First-principles data

formula; symmetry; system; theory; remark; result; lab value
Cd2STe; P3m1; -; PET-OMat-S+D3(BJ) (machine-learned potential); -; "modulus of rigidity (Hill average) 11.77 GPa; VRH-averaged elastic modulus E 32.60 GPa; C11 65.03 GPa; C12 40.65 GPa; C13 34.61 GPa; C33 74.20 GPa"; -
GeNiPdSi; Pm; ε_[100] = +2.4%, uniaxial; r²SCAN; doubtful: the k-mesh, or the interpolation on it, may be too coarse; "energy relative to the unstrained structure 1.586 meV atom⁻¹; uniaxial tensile stress (negative in compression) 0.904 GPa"; -
NiRuSi4; R-3m; at a pressure of 2 GPa; vdW-DF-cx; -; mean density of states in a window of roughly ±0.2 eV centred on EF 0.344 states/eV per atom; -
ilmenite-type ZnSnO3; R-3; +1.5% biaxial strain in the (0001) plane; HSE06@PBE; -; theoretical Eg 3.0 eV; unstrained ZnSnO3 (R-3): optical gap = 3.7 eV (at an unstated temperature, by optical absorption)
CN2Ru3; Amm2; -; PBEsol; -; mean density of states in a window of roughly ±0.2 eV centred on EF 0.698 states/eV per atom; -
GeSi; Cm; [010], [001] shear strain component = +3%; HSE06@PBE; -; theoretical lowest direct bandgap 1.442 eV; -
HfNbO8Zr2; P-4m2; at a pressure of 8 GPa; PBEsol; doubtful; mean density of states in a window of roughly ±0.4 eV centred on EF 0.250 states/eV per atom; -
Hg3S2Se; P-3m1; -; LDA; without LO-TO splitting; highest-frequency Γ mode without LO–TO splitting 217 cm⁻¹; -
Ba2FeO6Te; P4/mmm; P4/mmm site ordering, fraction of unlike pairs = 33%; BLYP+U; -; theoretical Eg 0.0 eV; -
NTi; -; biaxial ε∥ = -1.5%, (110) plane; PBE; -; atomic volume 9 Å³ per atom; unstrained NTi (Fm-3m): volume = 9.49 Å³/atom (diffraction)
Co2Ni3Si10; R-3m; -0.8% biaxial strain in the (0001) plane; PBEsol; -; atomic volume 13 Å³ per atom; -
Mo3S6Se2V; Pm; -; PBE+D3(BJ); -; formation energy from the elements -0.9 eV per atom; -
CdPbTi2; Pmmm; biaxial ε∥ = -0.75%, (001) plane; PBE; without LO-TO splitting; highest-frequency Γ mode without LO–TO splitting 220 cm⁻¹; -
MoS2Se2W; P3m1; -; LDA; -; theoretical Eg 0.7 eV; MoS2Se2W (alloy, P63/mmc): optical gap = 1.74 eV (nanostructure, UV-Vis absorbance)
In2O3; Pbcn; ε_[001] = -3.6%, uniaxial; r²SCAN; -; theoretical Eg 1.5 eV; unstrained In2O3 (bixbyite, Ia-3): band gap = 2.93 eV
Nb; -; -; MS2; -; "mean density of states in a window of roughly ±0.2 eV centred on EF 1.524 states/eV per atom; ⟨vF⟩ 5.551 10⁵ m/s; modulus of rigidity (Hill average) 22.55 GPa; VRH-averaged elastic modulus E 64.99 GPa; C11 252.8 GPa; C12 147.8 GPa"; shear modulus = 37.27 GPa (bcc), Young's modulus = 103.4 GPa (bcc), C11 = 252.7 GPa (bcc, single crystal), C12 = 129.2 GPa (single crystal, 77 K, ultrasonic pulse-echo)
LiNbSe3; R-3c; at a pressure of 2 GPa; r²SCAN; -; atomic volume 22 Å³ per atom; -
WMo; Cmmm; +1.5% biaxial strain in the (010) plane; r²SCAN; -; "mean density of states in a window of roughly ±0.2 eV centred on EF 0.485 states/eV per atom; ⟨vF⟩ 8.500 10⁵ m/s"; -
LaNaO6Zr2; Fm-3m; -; PBE; -; atomic volume 14 Å³ per atom; -
CaO6SbTa; F-43m; -; r²SCAN; -; theoretical Eg 3.7 eV; -
Al2Te3; Cc; -; vdW-DF-cx; doubtful: it includes the strain energy of another functional's geometry; formation energy from the elements -0.4 eV per atom; Al2Te3 (phase not stated): formation enthalpy = -319 kJ/mol
Ca2CoLuO5; Ima2; -; PBE+U; -; "unit cell dimension a 15.07 Å; cell parameter along the b axis 5.718 Å; c lattice constant 5.822 Å"; -
SrBaZr2O6; Amm2; -; vdW-DF-cx; doubtful; theoretical Eg 3.1 eV; -
AlN5Sc2Y2; Cm; -; PBEsol; -; CBM effective mass 0.26 m_e; -
AsBGaN; P-6m2; at a pressure of 2 GPa; r2SCAN+rVV10; -; atomic volume 16 Å³ per atom; -
GaInSe2; R3m; -; r2SCAN+D3(BJ); -; theoretical lowest direct bandgap 0.776 eV; -
S4SeZn5; R3m; at a pressure of 6 GPa; PBEsol; -; atomic volume 19 Å³ per atom; -
CoNiPdPt; Pm; -; PBEsol; -; formation energy from the elements 0.0 eV per atom; -
Al2HfO6Sr; R32; at a pressure of 12 GPa; PBE0; -; theoretical lowest direct bandgap 6.277 eV; -
GdLaSiP9; P21/m; -; PBE+U; -; highest spin moment of any atom 6.920 μB; -
AlN; -; -; PBE+D4; -; static k value 9; static permittivity = 8.8 (at 10 GHz)
YAl3N4; Pm-3m; -; HSE06; -; theoretical Eg 3.0 eV; -